DFT results

DFT (PBEsol) run on RuCuAl4 (R-3m), Si replacing Al (SiAl) (10-fold site), 1 in 16 finished: substitution energy = -0.42 eV
DFT (PBE) run on cubic CdTe finished: longitudinal sound velocity vl (polycrystalline) = 3.125 km s⁻¹, aggregate shear-wave velocity VS = 1.576 km s⁻¹, ΘD (elastic) = 159.5 K [measured: longitudinal speed of sound 3.4 km/s (zincblende, 300 K), transverse speed of sound 1.7 km/s (zincblende, 300 K), Debye temperature 161 K (calorimetric, low-temperature heat capacity)]
DFT (PBE) run on TlInP2 (R3m), (11-20)-oriented surface, 8.5 Å film finished: electron affinity χ = 4.33 eV
DFT (PBE) run on Ga2AlAs2Sb (Imm2) finished: ΔHf = -0.28 eV per atom
SevenNet-l3i5 (machine-learned potential) run on SiTeS (I212121) finished: aggregate shear-wave velocity VS = 1.851 km s⁻¹, ΘD (elastic) = 197.4 K
DFT (PBEsol) run on InGaTe2 (R-3m), neutral interstitial In (In(i)), 28-atom cell finished: largest host-atom relaxation distance = 2.833 Å
PET-OMat-S+D3(BJ) (machine-learned potential) run on fluorite ZrO2, neutral Li at an interstitial site (Li(i)), 24-atom cell, Zr-rich finished: energy of formation = 0.83 eV
MACE-MPA-0 (machine-learned potential) run on L10 NiFe (P4/mmm), neutral Ni vacancy, 32-atom cell, Ni-rich finished: energy of formation = 1.94 eV
SevenNet-0 (machine-learned potential) run on YGaScInN4 (Pmm2) finished: ΔHf = -0.84 eV per atom
DFT (PBEsol) run on HfSnO4 (Cmmm), F replacing O (FO) (next to 2 Hf and 1 Sn), under +3% of biaxial strain in the (001) plane ({001} on the underlying tetragonal axes), 25% F finished: a = 6.977 Å, b = 7.029 Å, c lattice constant = 3.363 Å, average of the 3 shortest interatomic distances from the doping site = 2.241 Å, atomic volume change ΔΩ/Ω0 = 6.816 %
r²SCAN+rVV10 run on Ni3Cu3Al2 (R-3m), (11-20)-oriented surface, 4.1 Å film finished: electron work function = 4.82 eV
DFT (PBEsol) run on CoPtNiAl3 (Amm2), (010)-oriented surface, 6.2 Å film finished: electronic density of states near the Fermi level (within about 0.2 eV) = 0.546 states/eV per atom, spin polarisation near the Fermi level = 0.88 %
AM05 run on Zr2BC (R-3m) (remark: without LO-TO splitting) finished: highest Γ-point phonon frequency = 613 cm^-1
rSCAN run on GaAlN2 (P4/mmm), (110) surface, 10.4 Å film (remark: doubtful: it includes the strain energy of another functional's geometry) finished: surface formation energy = 1.26 J m-2
DFT-LDA run on zincblende GaP finished: computed band gap = 1.42 eV [measured: band gap 2.24 eV (300 K)]
PET-OMat-S+D3(BJ) (machine-learned potential) run on HfZrS4 (P-3m1), P replacing S (PS) (next to 3 Hf), under +1.5% of biaxial strain in the (0001) plane, 1 in 16 finished: substitution energy = 2.79 eV
PET-OMAD-S (machine-learned potential) run on ScZn3 (P63/mmc), (0001)-oriented surface, 8.6 Å film finished: surface formation energy = 1.28 J m-2
DFT (PBEsol) run on alpha-quartz SiO2 (P3221), (0001) surface, 10.9 Å film finished: avg. NN distance rNN = 1.598 Å, film thickness measured between the outermost atomic centers = 9.996 Å, smallest interatomic separation = 1.520 Å
DFT-LDA run on cotunnite (PbCl2) (Pnma), (010) surface, 4.5 Å film finished: electron affinity χ = 4.06 eV
MACE-MPA-0+D3(BJ) (machine-learned potential) run on Al6Se5S (Cm), neutral Se vacancy (site 1 of 5), 36-atom cell, from the pure elements finished: energy of formation = 2.93 eV
DFT (PBE) run on SiGe (Pmc21), neutral Ge-on-Si antisite (next to 3 Ge and 1 Si), 24-atom cell finished: computed maximum gap around the Fermi energy = 0.567 eV, computed E_LUMO − E_HOMO = 0.567 eV [measured: Si0.5Ge0.5 (alloy, amorphous): optical gap 1.43 eV (film, hydrogenated a-Si,Ge:H, about 50 at.% Ge, magnetron sputtered, Tauc plot)]
DFT-LDA run on RuPt (P-6m2), (11-20)-oriented surface, 5.5 Å film finished: electronic density of states near the Fermi level (within about 0.2 eV) = 1.746 states/eV per atom
GFN1-xTB (tight binding) run on 1T-TiS2, neutral interstitial S (S(i)), under +1.5% of biaxial strain in the (0001) plane, 27-atom cell finished: electronic density of states near the Fermi level (within about 0.4 eV) = 0.584 states/eV per atom
DFT (PBEsol) run on α-GeSe (Pnma), isolated sheet, 3 layers finished: electron affinity χ = 3.72 eV [measured: GeSe (Pnma): electron affinity 4.27 eV (ionisation energy less the band gap)]